Simulation summary

YSc₃InN₅ (Imm2), (010) surface plane, thickness t = 4.6 Å by DFT-r2SCAN => electron affinity 2.3 eV
Li₂ZnGe₂O₆ (P2) by DFT-PBE => calculated band gap Eg 2.8 eV
FeNiZnSn (P4mm) by MACE-MPA-0 (machine-learned potential) (remark: doubtful: it relaxed to a cell whose proportions differ from the given one's by over 8%) => volume 14 Å³ per atom
rock-salt NaBr (Fm-3m) by DFT-r2SCAN => calculated band gap Eg 5.1 eV [measured: band gap = 7.1 eV]
LiCd (P4/mmm) by DFT (LDA) => volume 16 Å³ per atom
Ga₂NAs (P3m1), (112̄0) surface plane, thickness t = 5.4 Å by DFT-r2SCAN => calculated band gap Eg 0.7 eV
K₄ZnPAs (R3m), (112̄0) surface plane, thickness t = 11.3 Å by PW91 => calculated band gap Eg 0.7 eV
LiOs₂CuO₆ (R32), nickel substituting for copper, site fraction 1/4 by DFT-PBE => unit cell dimension a 5.142 Å, c-axis lattice parameter 13.53 Å, average of the 3 shortest interatomic distances from the doping site 1.999 Å, relative change in volume per atom -0.509 %
Cd₃SnS₄ (Cmmm) by LAK (remark: doubtful: the average over energy may be far from the value at the Fermi level itself, and can even change the other way) => near-Fermi-level density of states (DOS, window half-width ≈ 0.4 eV) 0.072 states/eV per atom
Co, (111) film, about 8 Å thick by DFT-PBE => work function 5.0 eV
wurtzite CdSe (P63mc), (11-20) surface, 6.4 Å film by MACE-MPA-0 (machine-learned potential) => surface energy 0.3 J/m^2
TiNbSi₄ (F222) by DFT-PBEsol => near-Fermi-level density of states (DOS, window half-width ≈ 0.4 eV) 0.275 states/eV per atom
GeSb₂Se₄ (R3m) by vdW-DF-cx (remark: doubtful: the gap is so narrow that the bands may be inverted) => electron effective mass 0.13 m0
Ga₂PSb (R3m), neutral antimony vacancy (site 1 of 2), periodic cell with 32 atoms by DFT-PBE => calculated electronic gap between occupied and empty levels 0.000 eV
Ba₂ZrPbO₆ (P4/mmm) by HSE06@PBE => calculated band gap Eg 1.6 eV
Ti₂HfCN₂ (P3m1) by LDA (VWN) => near-Fermi-level density of states (DOS, window half-width ≈ 0.4 eV) 0.353 states/eV per atom
LiCuO (I4/mmm), (110) surface plane, thickness t = 6.0 Å by DFT-PBE => calculated band gap Eg 1.7 eV
P₂Te₃ (Pnma), (010) surface plane, thickness t = 3.8 Å by DFT-PBE => ⟨dNN⟩ 2.524 Å, geometric slab thickness excluding atomic radii 3.402 Å, minimum distance between any two atoms 2.518 Å
HfTiGe2Si2 (F222) by DFT-PBE => θD from the mean sound velocity 461.3 K
Cs₃TaO₈ (I4̄2m) by MACE-MPA-0 (machine-learned potential) => K0 33 GPa
NbWSe₄ (P6̄m2), iron substituting for tungsten, site fraction 1/4 by rVV10 => unit cell dimension a 3.435 Å, c-axis lattice parameter 12.90 Å, average of the 6 shortest interatomic distances from the doping site 2.514 Å, relative change in volume per atom -0.722 %
CuInSe₂ (P4̄m2), neutral copper self-interstitial, 32 atoms per supercell, pure elements as reference by DFT-r2SCAN => formation enthalpy 2.0 eV
Al₂O₃ (R3m), (112̄0) surface plane, thickness t = 6.0 Å by DFT-PBEsol => ionization potential 6.7 eV
ferroelectric LiNbO₃, (112̄0) surface plane, thickness t = 5.2 Å by MACE-MPA-0+D3(BJ) (machine-learned potential) => surface energy 1.2 J/m^2
fcc Ga by DFT-PBEsol => volume 18 Å³ per atom [measured: Ga (Cmcm): volume = 18.68 Å³/atom (257 K, diffraction)]
PbCdTe₂ (R3̄m) by PET-OMat-S (machine-learned potential) => volume 32 Å³ per atom
Al₂CO (P6̄m2) by mBJ => calculated widest DOS gap near the Fermi level EF 3.107 eV, calculated electronic gap between occupied and empty levels 3.107 eV
Mg2GeSiN4 (Pc) by DFT (LDA) => calculated widest DOS gap near the Fermi level EF 3.478 eV, calculated electronic gap between occupied and empty levels 3.478 eV
TiCuAl2 (P4/mmm) by PET-MAD-S 1.6 (machine-learned potential) => lowest Γ-point phonon frequency excluding acoustic modes (imaginary reported as negative) 166.9 cm⁻¹
K₂TiF₆ (P3̄m1), (101̄0) surface plane, thickness t = 5.0 Å by DFT-PBE => electron affinity 2.4 eV
MgCuAl2 (Cmcm), Li substituting for Cu, 12.5% Li by DFT-r2SCAN => near-Fermi-level density of states (DOS, window half-width ≈ 0.4 eV) 0.257 states/eV per atom
RuNi (R3̄m), palladium substituting for nickel, site fraction 1/16 by SevenNet-0 (machine-learned potential) => ΔE_sub 0.3 eV